Simulation summary

[PBE] L10 FeNi: N(E) within ~0.2 eV of EF = 0.636 states/eV per atom, average vF = 4.669 10⁵ m/s, DOS spin polarization near EF = -44.80 %, largest on-site spin moment = 2.677 Bohr magnetons [measured: FeNi (alloy, Fm-3m): ordered moment 2.6 μB (for Fe, neutron diffuse scattering)]
[PBE] Co₂Mn in P-3m1, no. 164: N(E) within ~0.2 eV of EF = 1.571 states/eV per atom, average vF = 2.827 10⁵ m/s
[PBEsol] ordered Ta₀.₅Nb₀.₅C(11-20) surface in P-6m2, no. 187, 6.1 Å thick film: N(E) within ~0.2 eV of EF = 0.455 states/eV per atom
[revPBE] Al₃Ir(111) surface in Pm-3m, no. 221, 13.3 Å thick film (remark: doubtful: the k-mesh, or the interpolation on it, may be too coarse): N(E) within ~0.2 eV of EF = 0.295 states/eV per atom
[PBE+rVV10L] Al₄CuRu(100) surface in P4/nmm, no. 129, 10.3 Å thick film: N(E) within ~0.2 eV of EF = 0.463 states/eV per atom
[r2SCAN] FeNi₃, (111) slab, t ≈ 8 Å, outermost Ni atoms replaced with Pt: N(E) within ~0.2 eV of EF = 0.547 states/eV per atom, largest on-site spin moment = 3.201 Bohr magnetons
[optB88-vdW] rock-salt NZr(001) surface, 18.2 Å thick film: N(E) within ~0.2 eV of EF = 0.323 states/eV per atom
[revPBE] Pt2GeSi in Pmma, (100) surface, 9.9 Å film: N(E) within ~0.2 eV of EF = 0.183 states/eV per atom
[r²SCAN+SOC] Pt3Se2Te4 in Cm: N(E) within ~0.2 eV of EF = 0.301 states/eV per atom
[LDA] hcp Cu(10-10) surface in P6₃/mmc, no. 194, 8.7 Å thick film: N(E) within ~0.2 eV of EF = 0.363 states/eV per atom
[PBEsol] Nb2CP in P63/mmc, (11-20) surface, 4.9 Å film: N(E) within ~0.2 eV of EF = 0.530 states/eV per atom
[PBE] AuTl₂(101) surface in I4/mcm, no. 140, 11.4 Å thick film (remark: doubtful): N(E) within ~0.2 eV of EF = 0.374 states/eV per atom
[PBEsol] FeB-type TiSi in Pnma, (100) surface, 12.9 Å film: N(E) within ~0.2 eV of EF = 0.534 states/eV per atom
[PBEsol] Ta2Se in P4/nmm, (100) surface, 8.4 Å film: N(E) within ~0.2 eV of EF = 0.965 states/eV per atom
[PBE] Ge₂Pt(010) surface in Pnnm, no. 58, 9.3 Å thick film: N(E) within ~0.2 eV of EF = 0.600 states/eV per atom
[PBE] C₂MoSi(11-20) surface in P6₃mc, no. 186, 7.8 Å thick film: N(E) within ~0.2 eV of EF = 0.338 states/eV per atom